tetragonal Cr3Hf4 (No. 139) / DFT (PBEsol) / formation energy: 0.18 eV/atom
CaSnS2 (P4/nmm), started as P21/m / LDA (VWN) / calculated Eg^dir: 0.466 eV
monoclinic Ti3VB4 (No. 8), +0.75% uniaxial deformation along [100] / r2SCAN meta-GGA / atomic volume: 10.2 Å3/atom
rhombohedral strontium fluorosilicate (No. 148) / DFT-LDA / formation energy: -3.75 eV/atom
tetragonal Zr2N (No. 141) / r2SCAN meta-GGA / formation energy: -1.38 eV/atom
epsilon-molybdic oxide, +1.5% uniaxial deformation along [100] / rev-vdW-DF2 / strain energy per atom: 1.060 meV/atom / axial stress under uniaxial loading (tensile positive): 1.904 GPa
rhombohedral PbSrPBr (No. 160) / r²SCAN+rVV10 / atomic volume: 30.9 Å3/atom
C9H5N (P-1) / r²SCAN+rVV10 / calculated E_gap: 3.07 eV
AlBiSe (Cmc21) / vdW-DF2 (remark: doubtful: it includes the strain energy of another functional's geometry) / formation energy: -0.52 eV/atom
rhombohedral IrSn (No. 166) / MACE-MPA-0 (machine-learned potential) / atomic volume: 18.1 Å3/atom; vs observed: IrSn (P63/mmc): volume = 19.05 Å³/atom (diffraction)
monoclinic NaMn3O6 (No. 12) / TASK / calculated E_gap: 0.00 eV
pavonite (AgBi3S5), +3% (100) biaxial strain, out-of-plane dimension fixed / HSE06 hybrid DFT / calculated E_gap: 1.07 eV; vs observed: unstrained AgBi3S5 (C2/m): band gap = 0.6 eV (polycrystal, 295 K, diffuse reflectance absorption edge)
FeB-type HfSi (Pnma) / DFT (PBEsol) / atomic volume: 16.7 Å3/atom; vs observed: volume = 16.97 Å³/atom (diffraction)
cubic FeCo3 (No. 221) / HSE06 hybrid DFT / magnetic moment: 2.12 μB per atom
triclinic Nb4Ru4CN3 (No. 2) / PET-MAD-S 1.6 (machine-learned potential) / formation energy: -0.62 eV/atom
rhombohedral Cd2Hg3S5 (No. 160) / r2SCAN meta-GGA / formation energy: -0.43 eV/atom